## Cd5S3Te2 in Imm2, no. 44, -0.75% biaxial strain parallel to (010)
PET-OMat-S (machine-learned potential) results
E_strained − E_unstrained: 0.780 meV atom⁻¹
direction-averaged in-plane stress σip (positive for tension): -0.551 GPa

## Ru6In5P in Immm, no. 71
DFT (r2SCAN) results
lattice parameter a: 4.444 Å
b-axis length: 6.392 Å
c: 13.31 Å
mass per unit volume: 10.64 g/cc
mean nearest-neighbor separation: 2.615 Å

## Zr2IrCo in P4/mmm, no. 123
PET-OMat-S (machine-learned potential) results
bulk modulus K: 169 GPa

## ZnTe in P6422, at 4 GPa
DFT (PBEsol) results
average volume per atom: 23.6 Å3/atom
experiment: ZnTe (F-43m) at ambient pressure: volume = 28.22 Å³/atom (diffraction)

## In2SnGeGa2Se6 in Amm2, no. 38, +0.75% biaxial strain parallel to (001)
CHGNet 0.3.0 (machine-learned potential) results
average volume per atom: 25.5 Å3/atom

## Rb2LaBiSe4 in P2/m, no. 10, under 1 GPa
hybrid DFT (HSE06) results
remark: doubtful
effective mass of electrons: 0.33 m_0

## tin(IV) sulfide in Fd-3m, no. 227, under 2 GPa
hybrid DFT (HSE06) results
lattice parameter a: 10.27 Å
mass per unit volume: 4.483 g/cc
mean nearest-neighbor separation: 2.549 Å
min. Sn–1NN distance: 2.549 Å
longest Sn–X distance (X = first-shell neighbor): 2.549 Å
ΔV/V0: -4.061 %
experiment: SnS2 (hexagonal, P-3m1) at ambient pressure: density = 4.5 g/cm³

## zirconium disilicide in Cmcm, no. 63
SevenNet-l3i5 (machine-learned potential) results
average volume per atom: 16.9 Å3/atom
experiment: volume = 16.71 Å³/atom (diffraction)

## MnCoFe2Ni2 in P2/m, no. 10
PET-OMat-S (machine-learned potential) results
average volume per atom: 11.0 Å3/atom

## Cs2HAuBr6 in I4/mmm, no. 139
hybrid DFT (HSE06) results
computed band gap Eg: 2.32 eV

## Pb3As2O8 in C2/m, on the lattice of Pb3P2O8
hybrid DFT (HSE06) results
computed band gap Eg: 4.46 eV

## HfZr2Pd4As4 in Pm, no. 6, +0.75% strain applied along the [001] axis
DFT (r2SCAN) results
remark: doubtful: the average over energy may be far from the value at the Fermi level itself, and can even change the other way
density of states within about 0.4 eV of the Fermi energy: 0.204 states/eV per atom

## Mn2CuAl2Ga in I4/mmm, no. 139
DFT (PBEsol) results
mass per unit volume: 6.417 g/cc
mean nearest-neighbor separation: 2.576 Å
lattice parameter a: 3.848 Å
c: 20.77 Å
average of the 14 shortest interatomic distances from the Mn site: 2.746 Å

## PtNi2CuAl4 in P4mm, no. 99
hybrid DFT (HSE06) results
stiffness matrix element C44: 106.4 GPa
longitudinal sound velocity vl (polycrystalline): 5.595 km/s
transverse sound velocity vt of the polycrystalline aggregate: 2.867 km/s
Debye temperature from elastic constants: 408.7 K

## Tl2MnSnTe4 in I-42m, no. 121
DFT (r2SCAN) results
computed band gap Eg: 0.87 eV

## hexagonal lanthanum(III) oxide in P-3m1, no. 164, +4.5% [1-100]/[0001] shear strain
TASK results
remark: doubtful
effective mass of electrons: 1.53 m_0

## La2PdHgSb2O2 in P-4m2, no. 115
DFT (r2SCAN) results
computed band gap Eg: 0.00 eV

## BaSrIrMg in R3m, no. 160, +2.4% biaxial strain in (0001), no Poisson relaxation
vdW-DF2 results
remark: doubtful
average vF: 3.977 10⁵ m/s

## Mg4Ce2PtCu in Amm2, no. 38, +3.38% [100]/[010] shear strain
AM05 results
density of states within about 0.2 eV of the Fermi energy: 2.814 states/eV per atom
spin polarization P close to the Fermi level: 72.20 %
largest atomic spin magnetic moment: 0.757 μ_B

## antifluorite dimagnesium carbide, -1.5% biaxial strain parallel to (001)
optB88-vdW results
effective mass of electrons: 0.26 m_0

## LiRuPb2O6 in R3, no. 146
AM05 results
computed band gap Eg: 0.00 eV

## Li2Ta2SeTe3 in P3m1, no. 156
WC results
effective mass of electrons: 0.42 m_0

## Ba2SrCaP2O in Immm, no. 71
hybrid DFT (HSE06) results
lattice parameter a: 4.687 Å
b-axis length: 4.834 Å
c: 16.73 Å
mass per unit volume: 4.209 g/cc
mean nearest-neighbor separation: 2.744 Å

## TaW2Mo5 in I4/mmm, no. 139
EAM (force field) results
average volume per atom: 16.0 Å3/atom

## Cs2TeCl4I2 in I4/m, no. 87
DFT (r2SCAN) results
effective mass of electrons: 0.42 m_0

## Mg2CdHgTe4 in I-4, no. 82, -1.5% biaxial strain parallel to (001)
DFT (r2SCAN) results
computed band gap Eg: 1.59 eV

## BaRhO6Br in P312, no. 149, constrained to the BaRhO6I lattice
hybrid DFT (HSE06) results
computed band gap Eg: 1.65 eV

## Rb2KCrI6 in P-3m1, no. 164
DFT (PBEsol) results
net spin moment: 0.30 μB per atom

## bismuth(III) telluride in C2, no. 5
HSE12 results
computed smallest direct gap: 0.969 eV
hole conductivity effective mass (directional harmonic mean): 0.387 m_0
experiment: Bi2Te3 (R-3m): smallest direct gap = 0.18 eV, hole mass = 0.21 m_e (300 K)

## Mg2LaTaO6 in R3
DFT (PBEsol) results
remark: doubtful
effective mass of electrons: 2.44 m_0

## Li4NiPtSe4 in Cm, no. 8
SevenNet-l3i5 (machine-learned potential) results
average volume per atom: 18.0 Å3/atom

## Sr2AuZn in P2_1/m, no. 11
DFT (r2SCAN) results
average volume per atom: 30.4 Å3/atom